First-principles data

chalcopyrite CuGaS2, Al substitutional on Ga (AlGa), 1 out of 8 by PBE → calculated widest gap near the Fermi level 1.156 eV, calculated gap between filled and empty levels 1.156 eV; vs measured: undoped CuGaS2 (chalcopyrite, I-42d): band gap = 2.38 eV (298 K)
monoclinic SnPtS4 (space group P2/m, #10), neutral S self-interstitial (S_i), 24-atom simulation cell by HSE06 → calculated widest gap near the Fermi level 0.797 eV, calculated gap between filled and empty levels 0.797 eV
trigonal Cd3SeTe2 (space group P3m1, #156) by BLYP → calculated widest gap near the Fermi level 0.248 eV, calculated gap between filled and empty levels 0.248 eV
orthorhombic SrPbTi2O6 (space group Pmm2, #25), neutral O vacancy (VO) (site 1 of 4), 30-atom simulation cell by HSE06 → calculated widest gap near the Fermi level 3.015 eV, calculated gap between filled and empty levels 0.751 eV, net spin moment of the cell 0.005 μB, largest spin moment on one atom 0.001 μB; vs measured: Pb0.5Sr0.5TiO3 (alloy): optical gap = 3.55 eV (film)
orthorhombic MgCd2ZnS2O2 (space group Amm2, #38), neutral Cd vacancy (VCd), 32-atom simulation cell by HSE06+D3(BJ) → calculated widest gap near the Fermi level 1.996 eV, calculated gap between filled and empty levels 0.000 eV, net spin moment of the cell 2 μB, largest spin moment on one atom 0.382 μB
rhombohedral InGaO3 (space group R-3, #148), neutral Ga-on-In antisite (GaIn), 40-atom simulation cell by PBEsol → calculated widest gap near the Fermi level 1.695 eV, calculated gap between filled and empty levels 1.695 eV; vs measured: undoped InGaO3 (β-Ga2O3 type, C2/m): band gap = 3.3 eV (approximate)
GaS, sheet by HSE06@PBE → calculated widest gap near the Fermi level 3.235 eV, calculated gap between filled and empty levels 3.235 eV
Li6F5Cl (space group P2/m), S substituting for F (site 2 of 3), 1 in 10 by PBE (remark: doubtful: the moment doesn't fit the electron count, so bands are partly filled on this k-mesh) → calculated widest gap near the Fermi level 2.828 eV, calculated gap between filled and empty levels 0.000 eV
Mo2S3Se (space group Cm), Ta substituting for Mo (site 4 of 4), 12.5% Ta by PBE+D3(BJ) → calculated widest gap near the Fermi level 0.567 eV, calculated gap between filled and empty levels 0.000 eV; vs measured: Mo2S3Se (alloy, P63/mmc): optical gap = 1.79 eV (1 layer, photoluminescence)
rhombohedral NaNCO (space group R3m, #160), Mg substitutional on Na (MgNa), 25% Mg-doped by rSCAN → calculated widest gap near the Fermi level 3.901 eV, calculated gap between filled and empty levels 0.000 eV
trigonal SiSSe (space group P3m1, #156) by PBEsol+D3(BJ) → calculated widest gap near the Fermi level 0.537 eV, calculated gap between filled and empty levels 0.537 eV
rhombohedral ScCdAlO4 (space group R3m, #160), neutral Cd vacancy (VCd), 28-atom simulation cell by HSE06 → calculated widest gap near the Fermi level 2.709 eV, calculated gap between filled and empty levels 0.659 eV, net spin moment of the cell 2 μB, largest spin moment on one atom 0.493 μB
tetragonal BaZrO3 (space group P4/mmm, #123), neutral O vacancy (VO) (site 2 of 2), biaxial ε_∥ = +1.5% on (001), 30 atoms/cell by HSE06 → calculated widest gap near the Fermi level 3.415 eV, calculated gap between filled and empty levels 0.891 eV; vs measured: undoped BaZrO3 (perovskite, Pm-3m): band gap = 5.0 eV (powder, optical spectroscopy)
SnSi3Ge4 (space group P-43m), Ga substituting for Si, 1 in 12 by vdW-DF-cx → calculated widest gap near the Fermi level 0.221 eV, calculated gap between filled and empty levels 0.000 eV
tetragonal HfSi4C5 (space group I-4, #82), neutral C self-interstitial (C_i), 40-atom simulation cell by B3LYP → calculated widest gap near the Fermi level 1.850 eV, calculated gap between filled and empty levels 1.850 eV
CdZnSiO4 (space group I212121), Al substituting for Si, 1 in 4 by PBEsol → calculated widest gap near the Fermi level 1.982 eV, calculated gap between filled and empty levels 0.000 eV
cubic AlGa3P4 (space group P-43m, #215), neutral P-on-Ga antisite (PGa), 32-atom simulation cell by PBE → calculated widest gap near the Fermi level 0.654 eV, calculated gap between filled and empty levels 0.231 eV
monoclinic ZrTiO4 (space group P2/c, #13) by HSE06 → calculated widest gap near the Fermi level 4.439 eV, calculated gap between filled and empty levels 4.439 eV; vs measured: ZrTiO4 (alloy, Pbcn): band gap = 3.65 eV (diffuse reflectance at room temperature)
trigonal W2Mo2S5Se3 (space group P3m1, #156) by r2SCAN → calculated widest gap near the Fermi level 0.395 eV, calculated gap between filled and empty levels 0.395 eV
monoclinic SnSi3O8 (space group C2, #5) by PBE0@PBE → calculated widest gap near the Fermi level 6.204 eV, calculated gap between filled and empty levels 6.204 eV
tetragonal LiGaSe2 (space group P-4m2, #115) by HSE06@PBE → calculated widest gap near the Fermi level 2.200 eV, calculated gap between filled and empty levels 2.200 eV; vs measured: LiGaSe2 (Pna21): band gap = 3.66 eV (at 80 K, from the optical absorption edge, on a single crystal)
SiS2-type BeBr2, neutral Be vacancy (VBe), 30-atom simulation cell by HSE06@PBE → calculated widest gap near the Fermi level 3.140 eV, calculated gap between filled and empty levels 2.735 eV
monoclinic InGa2Al3As6 (space group Pm, #6) by r2SCAN → calculated widest gap near the Fermi level 1.252 eV, calculated gap between filled and empty levels 1.252 eV
trigonal MgZn2S3 (space group P3m1, #156), neutral S self-interstitial (S_i), 24-atom simulation cell by HSEsol → calculated widest gap near the Fermi level 3.127 eV, calculated gap between filled and empty levels 3.127 eV